crystal; symmetry; case; theory; volume [Å³/atom]; measured
β-Si3N4; -; -; PBE+D3(BJ); 10.5; volume = 10.40 Å³/atom (295 K, diffraction)
Al3YN4; #221; -; PBE; 10.5; -
WZrN2; #166; at 10 GPa; PBEsol; 10.5; -
GaInY2O6; #187; -; MACE-MPA-0+D3(BJ) (machine-learned potential); 13.5; -